First-principles data

| Compound | Symmetry | Case | experimental value | Functional | Remark | Result |
|---|---|---|---|---|---|---|
| TiN | - | - | - | r²SCAN | - | density of states within about 0.4 eV of the Fermi level 0.400 states/eV per atom |
| trigonal Al2PAs | P3m1, no. 156 | -1.2% biaxial strain parallel to (11-20) | - | GFN1-xTB (tight binding) | - | volume 21.1 Å³/atom |
| hexagonal diamond Si | P63/mmc, no. 194 | - | Si (Fd-3m): shear modulus 65.97 GPa (298 K, quasi-isotropic), Poisson's ratio 0.223 (isotropic average of measured elastic constants), Vickers hardness 11.7 GPa (175 g load); Si (diamond, Fd-3m): Young's modulus 169 GPa (298 K, in the (111) plane) | GGA-PBEsol | - | shear modulus (Hill average) 60.42 GPa; Young's modulus (Hill average) 149.2 GPa; energy relative to the diamond structure 9.20 meV/atom; Poisson's ratio (Hill average) 0.235; Vickers hardness (empirical estimate) 9.123 GPa |
| hexagonal ZrC2 | P6/mmm, no. 191 | constrained to the ZrB2 lattice | - | SCAN | - | density of states within about 0.2 eV of the Fermi level 0.306 states/eV per atom; mean Fermi velocity 8.363 10⁵ m/s |
| tetragonal NbTiHfN3 | I4mm, no. 107 | - | - | r²SCAN | - | lattice constant a 3.109 Å; lattice constant c 13.37 Å; density 9.288 g/cm³; mean distance to the nearest neighbour 2.141 Å |
| niningerite (MgS) | - | -1% biaxial strain parallel to (001) | - | GGA-PBE | - | hole mass (harmonic mean over directions) 0.500 m_e |
| Nb2Si2CN | P4mm | - | - | PET-MAD-S 1.6 (machine-learned potential) | - | volume 11.6 Å³/atom |
| GeSSe | P3m1 | - | - | PBE+D3(BJ) | - | elastic constant C44 11.00 GPa; Poisson's ratio (Hill average) 0.267 |
| trigonal Mg2SrAs2 | P-3m1, no. 164 | constrained to the CaMg2As2 lattice | - | HSEsol | - | calculated smallest direct gap 2.597 eV |
| orthorhombic SrSi | Cmcm, no. 63 | - | - | GGA-PBE | doubtful | mean Fermi velocity 3.590 10⁵ m/s |
| α-MgH2 | P42/mnm | +4.5% shear strain between [001] and [100] | - | GW (G0W0@LDA) | - | calculated band gap 5.41 eV |
| AlWRuC | P-6m2 | - | - | PET-MAD-S 1.6 (machine-learned potential) | - | bulk modulus 243 GPa |